Calculated properties

Task: estimate the DFT (r2SCAN) result for NaFe2F7 (Cmmm).
Answer: magnetic moment 0.00 Bohr magnetons per atom

Task: estimate the PET-OMat-S+D3(BJ) (machine-learned potential) result for trigonal lithium niobate (+1.6% strain applied along the [0001] axis).
Answer: cell volume per atom 10.8 Å3/atom
Measurements on unstrained LiNbO3 (R3c) find a volume of 10.62 Å³/atom (293 K, diffraction).

Q: What does DFT-PBEsol give for trigonal PbGe₂C₃ (P3m1)?
A: The directional harmonic mean hole mass ⟨1/mh*⟩⁻¹ is 0.253 m₀, the G_VRH is 104.2 GPa, the E_Hill is 252.5 GPa, the elastic stiffness coefficient c11 is 297.6 GPa and the elastic stiffness coefficient c12 is 71.82 GPa.

Q: What does DFT (LDA) give for TaNb3Co8 (P-4m2)?
A: The cell volume per atom is 11.9 Å3/atom.

Task: estimate the DFT-PBE result for orthorhombic TiHfSi₂ (Pmmm) (remark: without LO-TO splitting).
Answer: ω_max(Γ) 353 cm-1

Task: estimate the MS2 result for cubic Ba₂TiSnO₆ (Fm3̄m) (at 6 gigapascals).
Answer: computed band gap 3.56 eV

Task: estimate the HSE06@PBE result for Hf2S3O (P21) (-2.4% biaxial strain in the (100) plane, other dimensions held).
Answer: computed Eg^dir 2.517 eV

Task: estimate the PBE+D3 result for orthorhombic potassium trisulfide (Cmc2₁).
Answer: electron effective mass m* 0.60 m₀

Task: estimate the DFT-PBE result for rhombohedral Sr₃MgPtO₆ (R3̄c) (-2.4% strain applied along the [11̄00] axis) (remark: doubtful).
Answer: directional harmonic mean hole mass ⟨1/mh*⟩⁻¹ 1.845 m₀

Task: estimate the HSE06@PBE result for hexagonal BaSnGe₃O₉ (P6̄c2).
Answer: computed band gap 4.80 eV

Q: What does SevenNet-l3i5 (machine-learned potential) give for WMoN2 (P-3m1) (-1% biaxial strain in the (0001) plane)?
A: The E(ε) − E(0) is 3.836 meV per atom and the average of the two in-plane principal stresses (tension taken as positive) is -6.130 GPa.

Task: estimate the DFT (LDA) result for rock-salt SnS (Fm-3m).
Answer: polycrystalline longitudinal sound velocity 4.576 km s⁻¹, polycrystalline transverse sound velocity 2.567 km s⁻¹ and θD from elastic constants 299.0 K
Experimentally, SnS (Pnma) has a longitudinal speed of sound of 3715 m/s (ultrasonic pulse echo) and a transverse speed of sound of 1701 m/s (ultrasonic pulse echo). Experimentally, SnS (orthorhombic layer, Pnma) has a Debye temperature of 300 K (calorimetric, three-dimensional Debye fit over narrow temperature range).

Q: What does DFT-PBE give for 2H-copper indium oxide?
A: The D_calc is 6.137 g/cm^3, the average nearest-neighbor distance is 1.938 Å, the length of lattice vector a is 3.360 Å, the lattice parameter c is 11.65 Å and the d_min(Cu–any atom) is 1.846 Å.

Task: estimate the DFT-PBE result for WCu (Cmmm) (on the lattice of WAg).
Answer: average nearest-neighbor distance 2.704 Å and average nearest-neighbor distance at the 14-coordinate Cu site 2.992 Å

Task: estimate the r²SCAN+D3(BJ) result for triclinic In₄SeS₃ (P1) (-0.75% (001) biaxial strain).
Answer: length of lattice vector a 6.000 Å, unit-cell parameter b 6.009 Å, lattice parameter c 6.137 Å, D_calc 5.423 g/cm^3, average nearest-neighbor distance 2.570 Å and minimum distance from Se to its nearest neighbors 2.659 Å

Q: What does MACE-MPA-0 (machine-learned potential) give for Li5MoNAs2 (P4/mmm)?
A: The E_form is -0.46 eV atom⁻¹.